{"formula": "Dy3Fe2B2N3", "sg": "I4/mmm", "case": "no spin", "xc": "r2SCAN meta-GGA", "atomic volume [Å³/atom]": 12}
{"formula": "spinel ZnGa2O4", "sg": "Fd-3m", "xc": "r²SCAN+rVV10", "atomic volume [Å³/atom]": 10}
{"formula": "Ba6RhAu3", "sg": "P21/c", "xc": "r2SCAN meta-GGA", "atomic volume [Å³/atom]": 40}
{"formula": "Cr2GeC MAX phase", "xc": "r2SCAN meta-GGA", "atomic volume [Å³/atom]": 12}
{"formula": "CdIn4P4S", "sg": "R3m", "xc": "r²SCAN+rVV10", "atomic volume [Å³/atom]": 25}
{"formula": "Y5Nb2O12 (yttrium niobium oxide)", "sg": "P-1", "xc": "r2SCAN meta-GGA", "atomic volume [Å³/atom]": 13}
{"formula": "HAs3O6", "sg": "P2_1/c", "xc": "HSE06 hybrid DFT", "atomic volume [Å³/atom]": 16}
{"formula": "InSb4Te7", "sg": "P-3m1", "xc": "r²SCAN+rVV10", "atomic volume [Å³/atom]": 32}
{"formula": "Ga16Al16As31P", "sg": "Fmm2", "xc": "r²SCANh", "atomic volume [Å³/atom]": 23}
{"formula": "GdMnAl4 intermetallic", "sg": "Pmma", "xc": "r2SCAN meta-GGA", "atomic volume [Å³/atom]": 18}
{"formula": "half-Heusler ZrRuSb", "xc": "r2SCAN meta-GGA", "atomic volume [Å³/atom]": 21}
{"formula": "Pt7Sn8MoS8 (platinum tin molybdenum sulfide)", "sg": "P1", "xc": "r2SCAN meta-GGA", "atomic volume [Å³/atom]": 20}
{"formula": "La5Ga2", "sg": "C2/c", "case": "no spin", "xc": "r2SCAN meta-GGA", "atomic volume [Å³/atom]": 31}
{"formula": "TbFeAl intermetallic", "sg": "Amm2", "xc": "r2SCAN meta-GGA", "atomic volume [Å³/atom]": 18}
{"formula": "Ca2In3Sn3 intermetallic", "sg": "Pmmm", "xc": "r2SCAN meta-GGA", "atomic volume [Å³/atom]": 26}
{"formula": "Hf2Mn3Ge (hafnium manganese germanide)", "sg": "P6_3/mmc", "xc": "r2SCAN meta-GGA", "atomic volume [Å³/atom]": 16}
{"formula": "Ta2NiS5 (tantalum nickel sulfide)", "sg": "Cmcm", "xc": "r²SCAN+rVV10", "atomic volume [Å³/atom]": 20}
{"formula": "ordered Sn0.5Ge0.5Te", "sg": "R3m", "case": "spin-restricted", "xc": "r2SCAN meta-GGA", "atomic volume [Å³/atom]": 30}
{"formula": "Sc7V9O24 (scandium vanadium oxide)", "sg": "P1", "xc": "r²SCAN+U+rVV10", "atomic volume [Å³/atom]": 11}
{"formula": "Ta5Mo11 intermetallic", "sg": "Pm", "xc": "r2SCAN meta-GGA", "atomic volume [Å³/atom]": 16}
{"formula": "Y2CuSb4 (yttrium copper antimonide)", "sg": "C2/m", "xc": "r²SCAN+rVV10", "atomic volume [Å³/atom]": 25}
{"formula": "YRh5", "sg": "P6/mmm", "xc": "r2SCAN meta-GGA", "atomic volume [Å³/atom]": 17, "lab value": "volume = 16.38 Å³/atom (diffraction)"}
{"formula": "BiRuTe (bismuth ruthenium telluride)", "sg": "P2_1/c", "xc": "r²SCAN+rVV10", "atomic volume [Å³/atom]": 23}
{"formula": "MgNbN2 (magnesium niobium nitride)", "sg": "P6_3/mmc", "xc": "r2SCAN meta-GGA", "atomic volume [Å³/atom]": 11}
{"formula": "KCa26O27 (potassium calcium oxide)", "sg": "Fm-3m", "xc": "r2SCAN meta-GGA", "atomic volume [Å³/atom]": 14}
{"formula": "Tm3S2", "sg": "R-3m", "xc": "r2SCAN meta-GGA", "atomic volume [Å³/atom]": 23}
{"formula": "ordered Hg0.125Zn0.875PSeS2", "sg": "C2", "xc": "r²SCAN+D4", "atomic volume [Å³/atom]": 21}
{"formula": "cubic KAlO2", "xc": "r2SCAN meta-GGA", "atomic volume [Å³/atom]": 16, "lab value": "KAlO2 (Pbca): volume = 14.35 Å³/atom (300 K, diffraction)"}
{"formula": "CrB-type NbB", "xc": "r²SCAN+rVV10", "atomic volume [Å³/atom]": 11, "lab value": "volume = 11.39 Å³/atom (diffraction)"}
{"formula": "Ba2Hf7O16", "sg": "R-3", "xc": "HSE06 hybrid DFT", "atomic volume [Å³/atom]": 13}
{"formula": "ordered Cd0.75Zn0.25Te0.0625Se0.9375", "sg": "R3m", "xc": "r²SCAN+rVV10", "atomic volume [Å³/atom]": 27}
{"formula": "Na3UTe4 (sodium uranium telluride)", "sg": "P2/c", "xc": "r2SCAN meta-GGA", "atomic volume [Å³/atom]": 32}